Computed values

compound	symmetry	case	experimental value	theory	result
Li2Zr6BCl15	I4/mmm, no. 139	-	-	r2SCAN+rVV10	net magnetization 0.00 μ_B/atom
zinc indium aluminum oxide Zn3InAlO6	R3m, no. 160	-	-	r2SCAN	r2SCAN electronic dielectric constant 3.86
Mg-Pt compound Mg2Pt	I4/mcm, no. 140	(110)-oriented surface	-	r2SCAN	vacuum work function 3.47 eV
Nb15C8Sb	Cm	-	-	r2SCAN	formation energy per atom -0.45 eV/atom
barium selenite	P21/m, no. 11	-	-	HSE06	calculated band gap 5.36 eV
Sr3SiO	Pnma	-	optical gap 0.84 eV (from a Tauc plot for a direct gap, at room temperature, by diffuse reflectance, on a pressed powder), band gap 0.84 eV (powder, diffuse reflectance)	HSE06	calculated smallest valence-to-conduction band separation at the same k-point 0.70 eV; calculated SOC-corrected band gap 0.70 eV
yttrium aluminum nitride Y6Al2N	Fm-3m, no. 225	-	-	r2SCAN+rVV10	V/N 24.4 Å^3/atom
MgIn2GeN4	I-42m	interstitial As	-	r2SCAN	ΔV on adding one As atom 24.2 Å³; change in total magnetization of the cell upon insertion of one As atom 0.00 μB